Computed values

Stillinger-Weber (force field) predicts that ordered Hg0.5Cd0.5Te [P6_3mc] has a lowest zone-centre optic mode frequency (negative when imaginary) of 28.34 cm⁻¹.
DFT (r2SCAN) predicts that Al4CoRh2Ru [P4mm] ((001) in-plane biaxial strain of -2.25%) has an atomic volume of 12.4 Å^3/atom.
vdW-DF-C09 predicts that CdPbSSe [R3m] has a m_h* (harmonic average over directions) of 0.519 m_e, a Hill shear modulus of 24.44 GPa, an isotropic Young's modulus in the Voigt–Reuss–Hill (VRH) scheme of 65.10 GPa, an elastic stiffness coefficient c11 of 86.87 GPa and an elastic stiffness coefficient c12 of 51.59 GPa.
DFT-PBEsol predicts that wurtzite InP [P63mc] (-1% biaxial strain in the (11-20) plane) has a cell length a of 4.123 angstrom, a c-axis lattice parameter of 6.735 angstrom, a calculated density of 4.841 g/cm3, a mean distance to the closest neighbouring atom of 2.528 angstrom, a shortest center-to-vertex distance in the P coordination polyhedron of 2.528 angstrom and a longest P bond length in the first coordination shell of 2.535 angstrom. Experiment gives InP (P63mc) a = 4.142, c = 6.801 Å (nanostructure, X-ray diffraction). Experiment gives unstrained InP (F-43m) a density of 4.787 g/cm³ (300 K).
GFN1-xTB (tight binding) gives Ga7P6As [R3m] an atomic volume of 22.7 Å^3/atom.
vdW-DF-cx gives Mg2AsBr [R3m] (at a pressure of 8 GPa) a lowest zone-centre optic mode frequency (negative when imaginary) of 65.99 cm⁻¹.
DFT (r2SCAN) predicts that RuZr6HfN8 [P2/m] has a N(E) within ~0.4 eV of E_F of 0.317 states/eV per atom.
rev-vdW-DF2 gives germanium selenide (GeSe) [P6_3mc] an atomic volume of 28.6 Å^3/atom. As measured, GeSe (Pnma) has a volume of 22.91 Å³/atom (diffraction).
PET-OMat-S (machine-learned potential) predicts that FeCrO3 [R32] ((11-20) in-plane biaxial strain of +2.25%) has a strain energy per atom of 10.23 meV atom⁻¹ and a mean in-plane normal stress in the tension-positive convention of 6.837 GPa.
DFT-PBE gives alpha-cristobalite silica [P4_12_12] (+1% uniaxial deformation along [110]) (remark: without LO-TO splitting) an ω_max(Γ) of 1175 cm⁻¹. Measurements on unstrained SiO2 (P41212) find a highest zone-centre phonon of 1196 cm⁻¹ (powder, infrared spectroscopy).
DFT-PBE gives rock-salt ScN [Fm-3m] a K_0 of 201 GPa. Experimentally, ScN (Fm-3m) has a bulk modulus of 221 GPa (powder, synchrotron XRD in a diamond anvil cell to 53.9 GPa).
HSE06@PBE predicts that a free-standing 2D crystal of PtZrS2Se2 (uniaxially strained in-plane by +3%, normal to a shortest lattice vector, remaining dimensions unchanged) (remark: doubtful) has an IP of 5.90 eV.
PET-OMAD-S (machine-learned potential) predicts that GaIn3Cu4O8 [P2/m] (+1% uniaxial deformation along [100]) has an atomic volume of 13.0 Å^3/atom.
PBE+D3(BJ) predicts that MoZrPBr [Pmm2] has a formation energy per atom of -0.66 eV/atom.
DFT-PBEsol predicts that ordered W0.75Mo0.25O2 [P-6m2] (remark: doubtful) has a direction-averaged optical dielectric constant of 8.929 and a mean long-wavelength refractive index of 2.988.
PET-MAD-S 1.6+D3(BJ) (machine-learned potential) predicts that Rh2O3(II)-type gallium oxide has an atomic volume of 9.3 Å^3/atom. In the lab, Ga2O3 (C2/m) shows a volume of 10.44 Å³/atom (273 K, diffraction).
MACE-MPA-0 (machine-learned potential) gives ordered Zn0.5Cd0.5Te [P-4m2] an atomic volume of 33.2 Å^3/atom.
MACE-MPA-0 (machine-learned potential) predicts that AlGaIn2O6 [Cm] (-1.2% uniaxial deformation along [100]) has an atomic volume of 12.0 Å^3/atom.
rev-vdW-DF2 gives manganese disulfide (MnS2) [R-3m] an atomic volume of 19.0 Å^3/atom. In the lab, MnS2 (Pa-3) shows a volume of 18.76 Å³/atom (diffraction).
DFT-PBE predicts that T′-Nd2CuO4 [I4/mmm] (-1% biaxial strain in the (001) plane) has an atomic volume of 13.2 Å^3/atom. In experiments on unstrained Nd2CuO4 (I4/mmm), the volume is 13.53 Å³/atom (diffraction).
DFT (LDA) gives ordered Mg0.5Zn0.5O [Pmc2_1] an atomic volume of 11.5 Å^3/atom.
MACE-MPA-0+D3(BJ) (machine-learned potential) gives AlGaSc2N4 [Imm2] (+0.5% uniaxial deformation along [010]) a strain energy per atom of 0.219 meV atom⁻¹ and a σ (uniaxial, tension positive) of 1.364 GPa.
DFT-PBEsol gives OsGe [P2_13] ((111) in-plane biaxial strain of +0.8%) a lowest zone-centre optic mode frequency (negative when imaginary) of 94.24 cm⁻¹.
DFT-PBE gives TiZrHf2N4 [Pmm2] ((001) in-plane biaxial strain of +2%) an atomic volume of 11.7 Å^3/atom.
DFT (r2SCAN) predicts that Cu2SrO3 [Cmmm] ((010) in-plane biaxial strain of -2.4%) has a N(E) within ~0.2 eV of E_F of 0.313 states/eV per atom, a strain energy per atom of 9.420 meV atom⁻¹ and a mean in-plane normal stress in the tension-positive convention of -4.696 GPa.
DFT-PBEsol gives CrNbSi [P-62m] a calculated density of 7.005 g/cm3, a mean distance to the closest neighbouring atom of 2.458 angstrom, a cell length a of 6.583 angstrom, a c-axis lattice parameter of 3.278 angstrom and a mean Si-site bond distance (CN = 9) of 2.521 angstrom. In experiments on it, the density is 6.6 g/cm³ (Fe2P type, direct density measurement) and a = 6.598, c = 3.359 Å (Fe2P type, X-ray diffraction).
PET-OMat-S (machine-learned potential) predicts that tin (Sn) [Pmmn] has a ΔE relative to Pm-3m of -41.39 meV atom⁻¹.
SCAN predicts that Ruddlesden-Popper strontium orthostannate [I4/mmm] has an electron effective mass of 0.36 m_e.
PBE0@PBE gives SnRb4S4 [P-43m] a calculated band gap of 3.91 eV.
DFT (r2SCAN) predicts that V2TiHfO8 [Cmm2] ((010) in-plane biaxial strain of -2%) has a magnetic moment of 0.17 μ_B/atom.
SevenNet-0 (machine-learned potential) gives Al2Ru [I4/mmm] (+2% uniaxial deformation along [100]) a strain energy per atom of 1.638 meV atom⁻¹ and a σ (uniaxial, tension positive) of 1.865 GPa.
DFT-PBE gives Co4Nb3Ti [P4/mmm] a N(E) within ~0.2 eV of E_F of 0.905 states/eV per atom, a near-E_F spin polarization of 38.78 % and a largest on-site spin moment of 1.316 μB.